When ordered MoSe0.5Te1.5 (No. 156) (uniaxially strained by -1.6% along [0001]) is calculated with rev-vdW-DF2, the energy relative to the unstrained cell is 1.121 meV/atom and the uniaxial stress, positive in tension is -0.873 GPa.

Experiment gives GeO2 (P42/mnm) a volume of 9.23 Å³/atom (diffraction). We ran DFT-PBEsol on rutile germanium(IV) oxide and found that its volume is 9.4 Å³/atom.

When CGeSi14 (No. 111) is calculated with DFT-PBEsol, the formation energy is 0.08 eV/atom.

When Li2SnF6 (P-31m) (+1% uniaxial strain along [11-20], other dimensions held) is calculated with PW91, the energy relative to the unstrained cell is 0.378 meV/atom and the uniaxial stress, positive in tension is 0.938 GPa.

We ran MACE-MPA-0 (machine-learned potential) on CoNi3Si8 (No. 221) ((001) in-plane biaxial strain of +1.5%) and found that its energy relative to the unstrained cell is 3.464 meV/atom and its mean in-plane stress, positive in tension is 2.748 GPa.

When Pb3SiC2 (P3m1) is calculated with PET-OMat-S (machine-learned potential) (remark: doubtful: it includes the strain energy of another functional's geometry), the formation energy is 0.81 eV/atom.

When GaAlSb2 (P3m1) is calculated with HSE06@PBE, the theoretical band gap is 0.93 eV.

We ran DFT-PBEsol on GeSi5 (No. 156) and found that its shear modulus (Hill average) is 60.41 GPa, its Young's modulus (Hill average) is 148.0 GPa, its elastic constant C11 is 178.1 GPa, its elastic constant C12 is 50.38 GPa and its elastic constant C13 is 40.97 GPa.